According to hybrid DFT (HSE06), CsRbSnBrCl$_{3}$I$_{2}$ (C2, no. 5) has a density ρ of 3.716 g/cm3, a mean distance to the closest neighbouring atom of 2.808 Å, an a-axis length of 10.90 Å, a b-axis lattice constant of 11.61 Å, a c-axis lattice parameter of 7.716 Å and an interaxial angle β in the conventional cell of 134.7 degrees.

According to optPBE-vdW, GaAl$_{2}$BN$_{4}$ (Pm, no. 6) has a calculated band gap of 2.94 eV.

At the DFT (r2SCAN) level, Hg$_{2}$SnSiAs$_{4}$ (I$\bar{4}$2m, no. 121) shows a formation energy of -0.01 eV/atom.

According to MS0, magnesium copper tin selenide (MgCu$_{2}$SnSe$_{4}$) (I$\bar{4}$, no. 82) has a calculated smallest direct gap of 0.185 eV.

According to DFT (r2SCAN), magnesium cadmium zinc selenide (Mg$_{2}$Cd$_{2}$ZnSe$_{5}$) (Imm2, no. 44) has a density ρ of 4.595 g/cm3, a mean distance to the closest neighbouring atom of 2.543 Å, an a-axis length of 4.210 Å, a b-axis lattice constant of 21.18 Å, a c-axis lattice parameter of 5.946 Å and an average distance from the Zn site to its 4 nearest neighbors of 2.486 Å.

According to DFT (r2SCAN), barium lead tungsten oxide (BaPbWO$_{6}$) (P312, no. 149) has a density ρ of 6.984 g/cm3, a mean distance to the closest neighbouring atom of 2.046 Å, an a-axis length of 5.539 Å, a c-axis lattice parameter of 5.587 Å and an average distance from the Pb site to its 6 nearest neighbors of 2.168 Å.

At the DFT (r2SCAN) level, LiCo$_{2}$IO$_{6}$ (R3, no. 146) (remark: without LO-TO splitting) shows a maximum zone-center phonon frequency (no LO-TO splitting) of 650 cm-1.

At the DFT (PBEsol) level, magnesium silver aluminum telluride (Mg$_{2}$AgAlTe$_{4}$) (I$\bar{4}$2m, no. 121) shows a compression modulus of 42 GPa.

At the LDA+SOC level, the Ti-Mg compound Ti$_{3}$Mg$_{5}$ (Pmmm, no. 47) shows a D(E) averaged from about 0.2 eV below to about 0.2 eV above E$_{F}$ of 1.171 states/eV per atom, a largest atomic spin magnetic moment of 0.231 μB and a maximum absolute site-resolved orbital moment m$_{orb}$ of 0.003 μB.

At the DFT (r2SCAN) level, rubidium yttrium indium sulfide (RbY$_{2}$InS$_{4}$) (P$\bar{6}$m2, no. 187) (under biaxial strain of +2% in the (11$\bar{2}$0) plane) (remark: without LO-TO splitting) shows a maximum zone-center phonon frequency (no LO-TO splitting) of 307 cm-1.

At the DFT (r2SCAN) level, the Ag-Pd-Zn compound AgPdZn$_{2}$ (P4/mmm, no. 123) shows a calculated band gap of 0.00 eV.

According to hybrid DFT (HSE06), indium gallium aluminum antimonide (In$_{2}$Ga$_{2}$AlSb$_{5}$) (R3m, no. 160) (remark: doubtful: it includes the strain energy of another functional's geometry) has a formation energy of -0.23 eV/atom.

At the HISS+SOC level, potassium telluride (KTe) (Pbam, no. 55) shows a calculated band gap of 1.70 eV.

According to DFT (PBEsol), Mg4SiGeO8 (F-43m) has an electron band mass of 0.36 m0.

At the DFT (r2SCAN) level, KSiH$_{3}$ (P2$_{1}$/m, no. 11) shows a cell volume per atom of 16.0 Å³/atom. Experimentally, KSiH3 (Pnma) has a volume of 16.26 Å³/atom (diffraction).

At the vdW-DF2 level, the Zr-W-Mo compound Zr$_{2}$WMo$_{3}$ (R$\bar{3}$m, no. 166) shows a calculated band gap of 0.00 eV.

According to BEEF-vdW, the Sr-Pt-Cd compound SrPt$_{2}$Cd$_{3}$ (P6/mmm, no. 191) has a compression modulus of 67 GPa.

At the DFT (PBEsol) level, Li$_{4}$Sr$_{3}$SnSiN$_{6}$ (Cm, no. 8) shows a compression modulus of 83 GPa.

According to DFT (r2SCAN), magnesium hafnium nitride (MgHfN$_{2}$) (R$\bar{3}$m, no. 166) (pressure: 5 GPa) has an a-axis length of 3.151 Å, a c-axis lattice parameter of 15.16 Å, a density ρ of 8.823 g/cm3, a mean distance to the closest neighbouring atom of 2.199 Å, a shortest center-to-vertex distance in the Hf coordination polyhedron of 2.182 Å and a distance from hafnium to the furthest atom in its first coordination sphere of 2.182 Å.

At the hybrid DFT (HSE06) level, strontium tin zinc antimonide (SrSnZnSb$_{2}$) (Cmc2$_{1}$, no. 36) (using the BaSnZnSb$_{2}$ cell parameters) shows a D(E) averaged from about 0.2 eV below to about 0.2 eV above E$_{F}$ of 0.074 states/eV per atom.

At the DFT (PBEsol) level, magnesium silver phosphide (MgAg$_{4}$P$_{2}$) (P4$_{2}$/mnm, no. 136) shows a compression modulus of 92 GPa.

At the r2SCAN+SOC level, the Co-Pt-Ni compound CoPt$_{2}$Ni (P4/mmm, no. 123) shows a magnetization M of 0.97 μ_B/atom.

At the GAM level, BaTaO3 (Cmmm) (on the lattice of SrTaO3) shows a D(E) averaged from about 0.4 eV below to about 0.4 eV above E$_{F}$ of 0.245 states/eV per atom.

According to hybrid DFT (HSE06), MgLa$_{2}$SiO$_{6}$ (I4/m, no. 87) has an electron band mass of 0.50 m0.